Calculated properties

Compound, Symmetry, System, Method, Remark, Calculated band gap Eg [eV], measured
MnP-type zirconium monotelluride, Pnma, P = 1 GPa, r2SCAN meta-GGA, -, 0.00, -
BaCrO4, Pnma, -, HSE06 hybrid DFT, -, 4.20, "band gap = 2.63 eV (powder, UV-visible diffuse reflectance)"
CScTeY, P63mc, lattice parameters set to YScCSe values, r2SCAN meta-GGA, -, 0.00, -
PtRh6, C2/m, -, OFR2, -, 0.00, -
AgAl5NbW2, C2, -1% isotropic strain within the (100) plane, r2SCAN meta-GGA, -, 0.00, -
Au7Co, Fm-3m, -, HSE06 hybrid DFT, not the ground state, 0.00, -
MgS4Se2Zn5, P3m1, -, BLYP, -, 1.58, -
BaMgYTaO6, F-43m, -, sX-LDA, -, 4.32, -
In4Al2N3Sb3, P3m1, -, WC, -, 0.00, -
ordered Ba0.5Sr1.5Pb2Bi2S, Amm2, lattice parameters set to BaSr3Ca4Bi4S2 values, HSE06 hybrid DFT, -, 0.17, -
HgS2TeZn2, Cm, -, DFT (PBEsol), -, 0.41, -
TiMoN2, P63/mmc, +0.75% shear strain between [1-100] and [0001], r2SCAN meta-GGA, -, 0.00, -
MgO6PbTiZn, R3, lattice parameters set to MgZnPbMnO6 values, PBEsol+SOC, -, 1.85, -
Ti3Ru4Ge4, Immm, -, EV93, -, 0.00, -
calcium tungstate, R-3m, -, M06-SX, -, 3.64, -
SSeSi, P4/mbm, -, HISS+SOC, -, 0.00, -